Simulation summary

Crystal & Space group & System & expt. & Theory & Remark & Result \\
\hline
argentic fluoride (AgF2) & Cmce & +1.5% biaxial strain in the (010) plane, other dimensions held & - & r2SCAN meta-GGA & - & near-Fermi-level density of states (DOS, window half-width ≈ 0.2 eV) 0.518 states/eV per atom \\
dimanganese nitride (Mn2N) & P63/mmc & - & - & TM & doubtful: the cell isn't fully relaxed & near-Fermi-level density of states (DOS, window half-width ≈ 0.2 eV) 0.906 states/eV per atom \\
hexagonal close-packed elemental tantalum & - & - & - & DFT-LDA & - & near-Fermi-level density of states (DOS, window half-width ≈ 0.2 eV) 1.251 states/eV per atom \\
Np2Rh2Sn & P4/mbm & - & - & PBEsol+SOC & - & near-Fermi-level density of states (DOS, window half-width ≈ 0.2 eV) 2.292 states/eV per atom; highest spin moment of any atom 2.766 μ_B; maximum absolute local orbital moment 2.699 μ_B \\
Ag1 Pd2 Zn1 & Fm-3m & on the lattice of MgPd2Zn & - & rMS-RPBEl & - & near-Fermi-level density of states (DOS, window half-width ≈ 0.2 eV) 0.191 states/eV per atom; Fermi-surface average of vF 9.368 10⁵ m/s \\
Ir5 Ni3 & I-4m2 & -1.6% biaxial strain in the (001) plane & - & r2SCAN meta-GGA & - & near-Fermi-level density of states (DOS, window half-width ≈ 0.2 eV) 1.459 states/eV per atom; energy relative to the unstrained structure 9.480 meV atom⁻¹; mean in-plane stress σ∥ (positive = tensile) -7.764 GPa \\
NiAs-type NbS & P63/mmc & - & - & DFT (PBEsol) & - & near-Fermi-level density of states (DOS, window half-width ≈ 0.2 eV) 0.663 states/eV per atom; Fermi-surface average of vF 5.411 10⁵ m/s \\
As1 P1 U1 & P4/nmm & - & - & r2SCAN meta-GGA & - & near-Fermi-level density of states (DOS, window half-width ≈ 0.2 eV) 0.935 states/eV per atom; spin polarization around the Fermi energy 72.90 %; highest spin moment of any atom 1.679 μ_B \\
D03 trimanganese silicide & - & +1% uniaxial strain along [111], other dimensions held & unstrained Mn3Si (Heusler type, Fm-3m): ordered moment = 0.2 μB (for Mn, Mn II site, approximate) & v2-sregTM & - & near-Fermi-level density of states (DOS, window half-width ≈ 0.2 eV) 0.544 states/eV per atom; Fermi-surface average of vF 2.469 10⁵ m/s; spin polarization around the Fermi energy -65.65 %; highest spin moment of any atom 1.466 μ_B \\
ordered Cd0.75Hg0.25Te & Pm-3m & - & - & DFT (PBEsol) & - & near-Fermi-level density of states (DOS, window half-width ≈ 0.2 eV) 0.459 states/eV per atom \\
AmO2 & Fm-3m & +2.25% biaxial strain in the (001) plane, other dimensions held & - & DFT (PBEsol) & doubtful & near-Fermi-level density of states (DOS, window half-width ≈ 0.2 eV) 1.004 states/eV per atom; Fermi-surface average of vF 1.815 10⁵ m/s; spin polarization around the Fermi energy 100 % \\
In1 Pd5 Sc4 & P4/mmm & - & - & HSE06 hybrid DFT & - & near-Fermi-level density of states (DOS, window half-width ≈ 0.2 eV) 0.492 states/eV per atom \\
Ag2 Al1 & Pmmn & - & - & DFT (PBEsol) & - & near-Fermi-level density of states (DOS, window half-width ≈ 0.2 eV) 0.314 states/eV per atom \\
CrP & Cmcm & - & - & r2SCAN meta-GGA & - & near-Fermi-level density of states (DOS, window half-width ≈ 0.2 eV) 0.869 states/eV per atom; Fermi-surface average of vF 2.606 10⁵ m/s \\
PtNi6Ge & P-6m2 & no spin & - & LDA (VWN) & - & near-Fermi-level density of states (DOS, window half-width ≈ 0.2 eV) 1.800 states/eV per atom \\
Ca3 Ga4 Si2 & C2/m & -1% uniaxial strain along [100] & - & GAM & - & near-Fermi-level density of states (DOS, window half-width ≈ 0.2 eV) 0.326 states/eV per atom \\
Au4 Si1 & I4/m & - & - & BEEF-vdW & - & near-Fermi-level density of states (DOS, window half-width ≈ 0.2 eV) 0.325 states/eV per atom \\
monostrontium ruthenate (SrRuO3) & Imma & - & SrRuO3 (Pnma): ordered moment = 1.4 μB (for Ru, at a low temperature, by neutron diffraction, on a powder) & DFT (PBEsol) & - & near-Fermi-level density of states (DOS, window half-width ≈ 0.2 eV) 0.476 states/eV per atom; spin polarization around the Fermi energy -22.73 %; highest spin moment of any atom 0.964 μ_B \\
Re3 S2 Se2 Te2 & P3m1 & - & - & DFT-LDA & - & near-Fermi-level density of states (DOS, window half-width ≈ 0.2 eV) 0.877 states/eV per atom \\
Pt6GaSn & Fm-3m & - & - & HSE06 hybrid DFT & - & near-Fermi-level density of states (DOS, window half-width ≈ 0.2 eV) 0.363 states/eV per atom \\
Au4 Ca3 Sc1 & P4/mmm & -4.5% biaxial strain in the (001) plane, other dimensions held & - & r2SCAN-L & - & near-Fermi-level density of states (DOS, window half-width ≈ 0.2 eV) 0.660 states/eV per atom \\
Ga1 Mn1 Sc1 & P4/nmm & - & - & HSE06 hybrid DFT & - & near-Fermi-level density of states (DOS, window half-width ≈ 0.2 eV) 0.438 states/eV per atom; spin polarization around the Fermi energy 13.37 %; highest spin moment of any atom 3.810 μ_B \\
Pt5 Ta3 & Cmmm & - & - & r2SCAN meta-GGA & - & near-Fermi-level density of states (DOS, window half-width ≈ 0.2 eV) 0.654 states/eV per atom \\
B2 CuSc & Pm-3m & - & - & WC & - & near-Fermi-level density of states (DOS, window half-width ≈ 0.2 eV) 0.672 states/eV per atom; Fermi-surface average of vF 4.916 10⁵ m/s \\
Al1 Fe6 Ge1 & P4/mmm & - & - & WC & - & near-Fermi-level density of states (DOS, window half-width ≈ 0.2 eV) 0.523 states/eV per atom; spin polarization around the Fermi energy -61.00 %; highest spin moment of any atom 2.325 μ_B \\
Ta3W & Immm & +3.6% shear strain between [100] and [010] & - & HSE12s+SOC & - & near-Fermi-level density of states (DOS, window half-width ≈ 0.2 eV) 0.794 states/eV per atom; Fermi-surface average of vF 5.152 10⁵ m/s; energy relative to the unstrained structure 4.869 meV atom⁻¹; tangential stress 2.502 GPa \\
Ag1 Cu1 Fe2 O4 & P-6m2 & - & - & DFT (PBEsol) & doubtful: it relaxed to a cell whose proportions differ from the given one's by over 8% & near-Fermi-level density of states (DOS, window half-width ≈ 0.2 eV) 0.859 states/eV per atom; spin polarization around the Fermi energy -90.99 %; highest spin moment of any atom 1.027 μ_B \\
C2 In2 V1 Zr3 & P3m1 & - & - & r2SCAN meta-GGA & - & near-Fermi-level density of states (DOS, window half-width ≈ 0.2 eV) 0.378 states/eV per atom; VRH shear modulus G 90.00 GPa; Young's modulus (Voigt–Reuss–Hill average) 219.1 GPa; C11 259.2 GPa; C12 67.62 GPa; C13 66.61 GPa \\
B1 Ca1 Ge2 Ru2 & P4/mmm & - & - & DFT (PBEsol) & - & near-Fermi-level density of states (DOS, window half-width ≈ 0.2 eV) 0.361 states/eV per atom; VRH shear modulus G 85.99 GPa; Young's modulus (Voigt–Reuss–Hill average) 216.2 GPa; C11 353.0 GPa; C12 92.61 GPa; C13 56.14 GPa \\
gamma′-TiCo3 & - & - & - & DFT (PBEsol) & doubtful & near-Fermi-level density of states (DOS, window half-width ≈ 0.2 eV) 1.144 states/eV per atom; spin polarization around the Fermi energy -68.67 % \\
P2 Rh2 Y1 & P4/nmm & +2% uniaxial strain along [001], other dimensions held & - & r2SCAN meta-GGA & - & near-Fermi-level density of states (DOS, window half-width ≈ 0.2 eV) 0.471 states/eV per atom; uniaxial stress (+ tensile, − compressive) 5.062 GPa \\
Mo2ReS4Se2 & P3m1 & - & - & rVV10 & - & near-Fermi-level density of states (DOS, window half-width ≈ 0.2 eV) 0.281 states/eV per atom \\